First-principles data

1. Cs2OsO2F4 in I4/mmm, S substituting for O, 1 in 8: r2SCAN meta-GGA ΔE_sub 2.36 eV
2. monoclinic Tl3CdBi in P21/m, #11: HSE06 hybrid DFT formation enthalpy 0.03 eV atom⁻¹
3. Zn3Ta2O8 in C2/c, Lu substituting for Ta, 1 in 4: DD-PBE0 theoretical largest E_g near the Fermi energy 4.211 eV, theoretical energy gap between occupied and unoccupied states 0.000 eV, total magnetization of the cell 2 Bohr magnetons, largest local magnetic moment (spin contribution) 0.653 Bohr magnetons; vs lab value: undoped Zn3Ta2O8 (C2/c): band gap = 4.5 eV (powder, UV-Vis diffuse reflectance)
4. rhombohedral InGa3Al3P7 in R3m, #160: HSE06 hybrid DFT theoretical largest E_g near the Fermi energy 1.859 eV, theoretical energy gap between occupied and unoccupied states 1.859 eV
5. hexagonal BaMgCu2 in P63/mmc, #194, (10-10)-oriented surface, 7.8 Å thick layer: r2SCAN meta-GGA E_vac − E_F 2.92 eV
6. monoclinic Mg2VBr6 in C2/m, #12: TASK largest local magnetic moment (spin contribution) 2.787 Bohr magnetons
7. rhombohedral Zr3Pd4 in R-3, #148: PBEsol+DMFT largest long-lived d-shell local moment in the paramagnetic state 0.019 Bohr magnetons, max. d-shell μ_inst 0.812 Bohr magnetons
8. trigonal La2GeBr2 in P-3m1, #164: r2SCAN+D3(BJ) a 4.418 Å, c 9.883 Å
9. ZrTiSnS6, neutral tin vacancy defect (VSn) in a sheet, calculated in a cell of 36 atoms: DFT-LDA E_vac − E_CBM 5.99 eV
10. LaNiRuGe2 in I-4m2, neutral La-on-Ru antisite, 25-atom cell, from the pure elements: vdW-DF-C09 (remark: doubtful: it includes the strain energy of another functional's geometry) formation energy 1.54 eV
11. orthorhombic InB3P2As2 in Amm2, #38, tellurium substituting for arsenic (TeAs), 1 out of 18: HSE06 hybrid DFT average DOS within approximately ±0.4 eV of the Fermi level 0.109 states/eV per atom
12. triclinic NbCrPt14 in P-1, #2: r2SCAN meta-GGA magnetic moment per atom 0.15 μB per atom
13. SrRu2SiP in I4mm: PET-MAD-S 1.6 (machine-learned potential) bulk modulus 70 GPa
14. monoclinic CaYO2Cl in C2/m, #12: HSE06 hybrid DFT formation enthalpy -3.22 eV atom⁻¹
15. V6Mo, (100)-oriented film, around 9 Å thick, {332} surface in the parent cubic setting, substitutional Ta on the outermost V sites: HSE06 hybrid DFT E_vac − E_F 3.69 eV
16. MoPt3 in P4/mmm, neutral Pt vacancy (next to 12 Pt), 36-atom cell, Mo-rich: DFT (PBEsol) formation energy 1.16 eV
17. tetragonal YMn2Si2 in I4/mmm, #139, molybdenum substituting for manganese (MoMn), 1 out of 10: rev-vdW-DF2 average DOS within approximately ±0.4 eV of the Fermi level 0.614 states/eV per atom, spin polarization near E_F -0.63 %, total magnetization of the cell 15.02 Bohr magnetons, largest local magnetic moment (spin contribution) 1.783 Bohr magnetons
18. orthorhombic SrCuS2 in Cmcm, #63, (001)-oriented surface, 9.0 Å thick layer: HSE06 hybrid DFT E_vac − E_VBM 5.47 eV
19. Hf2ZrC2N in P3m1: MACE-MPA-0 (machine-learned potential) bulk modulus 272 GPa
20. trigonal In3As2Sb in P-3m1, #164, neutral indium vacancy defect (VIn) (next to 6 As), 24-atom supercell, referenced to the pure elements: r2SCAN meta-GGA (remark: doubtful: it includes the strain energy of another functional's geometry) formation energy 1.64 eV
21. tetragonal Cd2SnSiAs4 in I-4, #82, tantalum substituting for tin (TaSn), 1 out of 4: DFT (PBEsol) total magnetization of the cell 0.926 Bohr magnetons, largest local magnetic moment (spin contribution) 0.494 Bohr magnetons
22. PdCu4Zn5, (110) film, about 8 Å thick, with Cd for the outermost Zn: DFT (PBEsol) (remark: doubtful) average DOS within approximately ±0.2 eV of the Fermi level 0.390 states/eV per atom
23. SrAg7Zn5 in C2, neutral Ag interstitial, 26-atom cell, from the pure elements: HSE06 hybrid DFT (remark: doubtful: it includes the strain energy of another functional's geometry) formation energy 2.04 eV
24. trigonal Ga3AlNP3 in P3m1, #156, neutral gallium self-interstitial (Ga(i)), calculated in a cell of 32 atoms: HSE06 hybrid DFT theoretical energy gap between occupied and unoccupied states 0.000 eV
25. monoclinic Pd3Ag2Hg2 in C2/c, #15: BEEF-vdW formation enthalpy -0.06 eV atom⁻¹
26. monoclinic Sr2MgPt2Sn3 in Cm, #8, (010)-oriented surface, 6.6 Å thick layer: DFT (PBEsol) average DOS within approximately ±0.2 eV of the Fermi level 0.556 states/eV per atom
27. In2AlN3 in I-4m2, (100) surface, 8.4 Å film: HSE12 E_vac − E_CBM 4.07 eV
28. monoclinic TaMo3Ir8Co4 in Cm, #8: MACE-MPA-0 (machine-learned potential) polycrystalline shear modulus in the Voigt-Reuss-Hill approximation 159.5 GPa, modulus of elasticity (Hill average) 409.9 GPa, maximum zone-centre vibrational frequency of the computational cell 218.8 cm⁻¹, E_mix (ref. TaIr2Co and MoIr2Co, both Ama2) 5.878 meV atom⁻¹, Poisson's ratio (Voigt–Reuss–Hill average) 0.285, speed of sound (longitudinal, polycrystalline) 5.616 km s⁻¹
29. Ta4W3Mo4 in C2/m, neutral Ta-on-Mo antisite (next to 3 Mo, 2 Ta and 3 W), 44-atom cell, from the pure elements: SG4 (remark: doubtful: it includes the strain energy of another functional's geometry) formation energy -0.13 eV
30. tetragonal RhCu4Zn5 in P4/mmm, #123, (110)-oriented surface, 8.3 Å thick layer: MACE-MPA-0 (machine-learned potential) surface energy γ 1.08 J/m2
31. hexagonal ScCuIn in P-62m, #189, (10-10)-oriented surface, 12.7 Å thick layer: DFT (PBEsol) average DOS within approximately ±0.2 eV of the Fermi level 0.609 states/eV per atom
32. hexagonal Zr6Al2P in P-62m, #189: AM05 (remark: doubtful: it includes the strain energy of another functional's geometry) formation enthalpy -0.63 eV atom⁻¹